Calculated properties

α-manganese arsenide [#194] by r2SCAN+D4 -> V/N 17.1 A^3/atom [experimental value: MnAs (Pnma): volume 16.73 Å³/atom (diffraction)]
chalcopyrite copper indium sulfide [#122] by RPBE -> vL 4.49 km/s, transverse sound velocity 2.37 km/s, T_Debye 275 K [experimental value: Debye temperature 273 K (chalcopyrite, low-temperature limit, T to 0 K)]